monoclinic C$_{10}$H$_{8}$N$_{2}$ (space group P2$_{1}$/c) by GW (G0W0 from r²SCAN) → calculated electronic band gap 5.55 eV
orthorhombic CO$_{2}$ (space group Pnma), at 2 GPa by HSE06+D3 → calculated direct gap E$_{g}$,dir 8.625 eV, orientationally averaged effective hole mass (harmonic average) 3.301 m0
C4H5BrClN3 (space group P-1), at 1.5 GPa by r²SCAN+rVV10 (remark: doubtful) → orientationally averaged effective hole mass (harmonic average) 1.359 m0
tetragonal HfNiGeSi (space group P4/nmm) by r2SCAN → density of states within about 0.2 eV of the Fermi energy 0.505 states/eV per atom
tetragonal Sc$_{2}$Pt$_{9}$Ga (space group P4/mmm) by HISS → density of states within about 0.4 eV of the Fermi energy 0.464 states/eV per atom
monoclinic CaMg$_{2}$Hg$_{3}$O$_{6}$ (space group C2/m) by PBEsol+SOC → calculated electronic band gap 2.01 eV
monoclinic AuAl (space group P2$_{1}$/m), +1.5% strain along the [001] axis, no transverse cell relaxation by r2SCAN → average nearest-neighbour interatomic distance 2.609 Å, min. Au–1NN distance 2.596 Å, longest Au bond length in the first coordination shell 3.332 Å
rock-salt SnSe (space group Fm-3m), at 2 GPa by PBEsol → volume 25.4 Å³/atom [observed: SnSe (Fm-3m) at ambient pressure: volume = 27.27 Å³/atom (diffraction)]
tetragonal VZnBi (space group I4/mmm) by PET-MAD-S 1.6 (machine-learned potential) → volume 19.2 Å³/atom
cubic Fe$_{2}$Al$_{3}$Sn (space group Fd$\bar{3}$m) by r2SCAN → crystal density 5.880 g/cc, average nearest-neighbour interatomic distance 2.441 Å, lattice parameter a 11.21 Å, ⟨d$_{NN}$⟩ (Sn site, 12-fold coordination) 2.702 Å
rhombohedral ZnSnO$_{3}$ (space group R$\bar{3}$c) by HSE06 → volume 11.4 Å³/atom
tetragonal Ga$_{2}$BiSb (space group P$\bar{4}$m2), P$\bar{4}$m2 ordering, 33% unlike pairs by r2SCAN → crystal density 6.418 g/cc, average nearest-neighbour interatomic distance 2.696 Å, lattice parameter a 4.418 Å, c 24.93 Å
monoclinic C$_{14}$H$_{14}$I$_{6}$Sn (space group Cc), at 3 GPa by r2SCAN → average electron effective mass 0.28 m0
hexagonal FeCoPt (space group P6$_{3}$/mmc) by MACE-MPA-0 (machine-learned potential) → formation energy -0.10 eV atom⁻¹
monoclinic AgCdAlTe$_{3}$ (space group Cm), +1.6% (001) biaxial strain by LDA (remark: doubtful) → orientationally averaged effective hole mass (harmonic average) 0.144 m0
delafossite CuInO$_{2}$ (space group R$\bar{3}$m), under +1.12% shear between [0001] and [11$\bar{2}$0] by vdW-DF-cx (remark: doubtful) → orientationally averaged effective hole mass (harmonic average) 3.213 m0
tetragonal BeLi$_{2}$SiTe$_{4}$ (space group I$\bar{4}$2m) by MACE-MPA-0 (machine-learned potential) → wavenumber of the lowest-lying optical phonon at the Brillouin zone centre (negative if imaginary) 63.97 cm^-1
cubic perovskite TlNiF$_{3}$ (space group Pm$\bar{3}$m), -1% (110) biaxial strain by r2SCAN (remark: doubtful: the result may have an error that comes from the set-up or the analysis) → highest spin magnetic moment among all atomic sites 1.728 μ_B
tetragonal Ba$_{2}$Pd$_{4}$AuBi$_{3}$ (space group P$\bar{4}$m2) by SevenNet-l3i5 (machine-learned potential) → formation energy -0.61 eV atom⁻¹
orthorhombic BaCu$_{2}$O$_{3}$ (space group Cmmm), -0.5% (001) biaxial strain by HSE06 → density of states within about 0.2 eV of the Fermi energy 0.181 states/eV per atom
SrAuAs (space group P63/mmc) by TPSS → calculated electronic band gap 0.00 eV
trigonal Ti$_{3}$S$_{4}$Te$_{2}$ (space group P$\bar{3}$m1) by r²SCAN+rVV10 → volume 22.0 Å³/atom
tetragonal VCrPt$_{6}$ (space group P4/mmm) by BEEF-vdW (remark: doubtful: it includes the strain energy of another functional's geometry) → formation energy -0.30 eV atom⁻¹
Y3Ni3Cd2N2 (space group R-3m), on the lattice of Y3Ni3Zn2N2 by r2SCAN → average nearest-neighbour interatomic distance 2.174 Å, average distance from the Cd site to the atoms in its nearest-neighbour shell 2.574 Å
monoclinic CoRuSb$_{2}$ (space group P2$_{1}$/m) by r2SCAN → volume 17.5 Å³/atom
rhombohedral PbInAsSe (space group R3m) by r2SCAN → calculated direct gap E$_{g}$,dir 0.997 eV
CrNi5P (space group P4/mmm) by PBEsol → magnetic moment per atom 0.43 μB per atom
tetragonal NOIF$_{4}$ (space group I4cm), at 1 GPa by DD-PBE0 → calculated direct gap E$_{g}$,dir 2.451 eV
tetragonal HfFe$_{6}$Ir (space group P4/mmm), using the VFe$_{6}$Ir cell parameters by r2SCAN → density of states within about 0.2 eV of the Fermi energy 0.439 states/eV per atom, spin polarization near the Fermi level -7.02 %, highest spin magnetic moment among all atomic sites 2.750 μ_B
Ti2FeIr2PdAl2 (space group P-4m2) by PET-OMat-S (machine-learned potential) → B$_{0}$ 198 GPa
hexagonal V$_{4}$AuAlC$_{2}$ (space group P$\bar{6}$m2) by MACE-MPA-0 (machine-learned potential) (remark: without LO-TO splitting) → highest phonon wavenumber at q = 0 (without LO–TO splitting) 523 cm^-1
monoclinic C$_{10}$H$_{10}$F$_{6}$IN$_{2}$P (space group C2/m), -1% (100) biaxial strain by rVV10 → volume 11.7 Å³/atom [observed: unstrained C10H10F6IN2P (C2/m): volume = 12.43 Å³/atom (170 K, diffraction)]